compound & space group & case & functional & result & experimental value \\
\hline
Sc₃PdC₄ & Immm & - & r2SCAN & flat-surface solar absorptance 52 %; localized surface plasmon resonance quality factor −ε_1/ε_2 at 633 nm 0.17; reflectance (633 nm) 47 %; T_vis (10 nm film) 43 % & - \\
NaCdAs & P4/nmm & - & r2SCAN+rVV10 & conduction-band effective mass 0.06 m0 & - \\
Cu₂GaAlTe₄ & I4̄2m & - & r2SCAN & net spin moment 0.00 μB/atom & - \\
Na2O & P63mc & - & r2SCAN & cell volume per atom 13.8 Å^3/atom & Na2O (Fm-3m): volume = 14.25 Å³/atom (diffraction) \\
Ba₂MgF₆ & Fm3̄m & - & r2SCAN & net spin moment 0.00 μB/atom & - \\
PaRe₂ & I4₁/amd & - & PBEsol & thermal pressure coefficient at 300 K (PBEsol) 3.27 MPa/K & - \\
YCu₃Ga₂ & Cmmm & - & r2SCAN & bulk resistivity at room temperature 12.3 μΩ cm & - \\
PdInGaTe₄ & I4̄ & - & r2SCAN+rVV10 & frequency of the softest optical mode at the Brillouin-zone center 51 1/cm; top of the phonon spectrum at Γ with the LO–TO correction applied 218 1/cm & - \\
Y₄PtAg₃ & Im3̄m & - & PBEsol & net spin moment 0.00 μB/atom & - \\
ZnAl2As4 & Pna21 & temperature: 300, bands: hse06, carriers: holes, doping: 19 & perturbation theory (r2SCAN) & ε_∞ (AMSET input) 10.0 & - \\
Cs₂InF₅ & Cmmm & - & r2SCAN & cell volume per atom 21.5 Å^3/atom & - \\
Ba8HfSn7O24 & P4/mmm & - & r2SCAN & cell volume per atom 14.2 Å^3/atom & - \\
InGaO₃ II & - & - & r2SCAN with independent particles and HSE06's gap, at long wavelengths & zero-frequency birefringence at the independent-particle level 0.022; independent-particle refractive index in the long-wavelength limit 1.94 & - \\
Rb2SiF6 & Fm-3m & - & r2SCAN+rVV10 & static ε_r 4.3 & - \\
Y2GeI2 & R-3m & - & r2SCAN+D4 & cell volume per atom 33.0 Å^3/atom & - \\
Tb₃Te₄Br & Pnma & - & r2SCAN, Reuss's bound at 300 K & bulk modulus (Reuss bound) at 300 K calculated with r²SCAN 39.3 GPa & - \\
BaPtP & P6̄m2 & wavelength: 633, thickness: 10 & PBEsol & lowest plasma energy E_p over electric-field directions 1.25 eV; reflectance (633 nm) 59 %; localized surface plasmon resonance quality factor −ε_1/ε_2 at 633 nm 0.74; lightness index L* 79; red–green coordinate a* -4; CIELAB b* 25 & - \\
cesium strontium iodide & R3̄ & - & r2SCAN+rVV10 & volumetric mass density 3.83 g cm⁻³; cohesion energy 3.27 eV atom⁻¹ & CsSrI3 (Cmcm): density = 4.25 g/cm³ (single crystal, Eu-doped) \\
Cu₂ICl & I4̄2d & - & r2SCAN+rVV10, averaged at 300 K & average hole effective mass 1.42 m0 & - \\
Na₃Cu₄S₄ & C2/m & - & r2SCAN+rVV10 & lowest plasma energy E_p over electric-field directions 0.26 eV; flat-surface solar absorptance 73 %; localized surface plasmon resonance quality factor −ε_1/ε_2 at 633 nm 0.00; reflectance (633 nm) 16 % & - \\
NaAsTe2 & P21 & gap: HSE06, wavelength: 1550, thickness: 500 & r2SCAN with spin-orbit coupling, by independent particles and with the shift to HSE06's gap & variation of the optical absorption onset with polarisation (SOC included) 0.12 eV; α at 1550 nm with spin–orbit interaction 0.00 per μm; upper limit of solar power conversion efficiency (PCE) for a 500 nm film with SOC included 27.0 %; independent-particle electronic dielectric constant ε_∞ with SOC 12.40 & - \\
Zr₅Ga₃ & I4/mcm & - & PBE & volumetric mass density 6.79 g cm⁻³; decomposition energy (negative if stable) 49 meV/atom; cohesion energy 5.33 eV atom⁻¹; D(E_F) 1.45 per eV per atom & - \\
β-zirconium diiodide & - & - & r2SCAN & conduction-band density of states effective mass 4.44 m0; electron effective mass in the lightest direction 0.40 m0; energy separation to the next conduction band at the CBM 0.01 eV; density of states effective mass of holes m_dh 1.26 m0; lowest hole effective mass in any crystal direction 0.75 m0; largest principal effective mass of holes 1.01 m0 & - \\
titanium oxydichloride & Imm2 & - & r2SCAN+D4 & static ε_r 13.2 & - \\